Simulation summary

DFT (LDA) predicts that Sc₂TaNbO₈ in P1̄ (2/2 superlattice) (remark: doubtful) has a hole effective mass m_h* harmonically averaged over directions of 2.400 m_0.

DFT-PBE predicts that Y₂TaNbO₈ in P1 (1/1 superlattice) has a D_calc of 6.608 g cm⁻³, a mean distance to the closest neighbouring atom of 2.032 angstrom, a cell parameter a of 5.210 angstrom, a b-axis lattice constant of 5.215 angstrom, a unit-cell parameter c of 5.416 angstrom and an average distance between Nb and its 7 nearest neighbours of 2.083 angstrom.

DFT-PBE gives tantalum(III) nitride in I4₁md an electron effective mass m* of 0.46 m_0.

HSE03 gives a two-dimensional crystal of indium(II) telluride (bilayer, 180° twist, Te on top of Te) a valence band maximum below the vacuum level of 5.48 eV.

PBE+D3(BJ) gives a two-dimensional crystal of BeSiCS (bilayer, 180° twist, S on top of S) a D(E) averaged from about 0.2 eV below to about 0.2 eV above E_F of 0.084 states/eV per atom and an interlayer binding energy of the bilayer of 0.384 J m-2.

PBEsol+D3 predicts that a two-dimensional crystal of BiSbSe₃ (parallel-stacked bilayer with Se directly above non-interfacial Se) has a calculated VBM–CBM gap of 0.35 eV.

PET-OMAD-S (machine-learned potential) predicts that TiPtSiGe in Pm (1/1 superlattice) has a Voigt–Reuss–Hill shear modulus of 50.41 GPa, a Hill Young's modulus E_H of 135.6 GPa, a highest zone-center phonon frequency of the computed cell of 370.5 cm⁻¹, a Poisson's ratio (Voigt–Reuss–Hill average) of 0.345, a longitudinal acoustic velocity (polycrystalline average) of 4.840 km s⁻¹ and a S-wave velocity of the polycrystalline material of 2.355 km s⁻¹.

HSE06@PBE gives a two-dimensional crystal of tungsten(IV) sulfide (bilayer, 180° twist, S on top of S) a conduction band minimum below the vacuum level of 3.51 eV.

TPSS predicts that ThCr2Si2-type SrCo₂P₂ in I4/mmm has a D(E) averaged from about 0.4 eV below to about 0.4 eV above E_F of 0.642 states/eV per atom, a spin polarization around the Fermi energy of 23.74 % and a largest on-site spin moment of 0.410 μ_B.

DFT-PBEsol predicts that TiAlW₄ in Cmmm (1/1 superlattice) has a D(E) averaged from about 0.4 eV below to about 0.4 eV above E_F of 0.674 states/eV per atom.

PET-OMAD-S (machine-learned potential) predicts that CuGaSeS in P4̄ (2/2 superlattice) has a B_0 of 74 GPa.

DFT (LDA) predicts that InSc₂AlO₆ in R3 has an electron effective mass m* of 0.52 m_0.

DFT (LDA) gives a two-dimensional crystal of gallium monoselenide (bilayer, 180° twist, Se on top of Se) a conduction band minimum below the vacuum level of 4.05 eV.

DFT-PBE gives fcc gold a D_calc of 18.22 g cm⁻³, a mean distance to the closest neighbouring atom of 2.939 angstrom, a cell parameter a of 4.157 angstrom and an average distance between Au and its 12 nearest neighbours of 2.939 angstrom. As measured, it has a density of 19.32 g/cm³ (cast) and a = 4.08 Å (fcc).

HSEsol predicts that a two-dimensional crystal of stannic sulfide (bilayer, 180° twist, S on top of S) has a calculated VBM–CBM gap of 2.21 eV.

DFT-PBEsol predicts that thorium nitride bromide in P4/nmm (remark: doubtful: it relaxed to a cell whose proportions differ from the given one's by over 8%) has an average ε_∞ of 6.583, a mean long-wavelength refractive index of 2.566 and a linear birefringence (e-ray index minus o-ray index) of -0.163.